Calculated properties

ScRhGe in P$\bar{6}$2m (uniaxial [11$\bar{2}$0] strain of +0.8%) was studied in HISS, where its computed band gap equals 0.00 eV.
HfWN in P4/nmm was studied in PET-OMat-S (machine-learned potential), where its lowest optical phonon at the zone centre (negative if imaginary) equals 102.2 cm⁻¹.
K$_{2}$HgSiTe$_{4}$ in P4/nbm (P$\bar{4}$2m atomic arrangement with 100% mixed pairs) was studied in r²SCAN, where its volume equals 33.9 Å³ per atom.
Within PBEsol, tantalum digermanide (TaGe$_{2}$) in Pnma (uniaxial [100] strain of +0.5%) is found to have a volume of 16.6 Å³ per atom. Measurements on unstrained TaGe2 (P6222) find a volume of 15.79 Å³/atom (diffraction).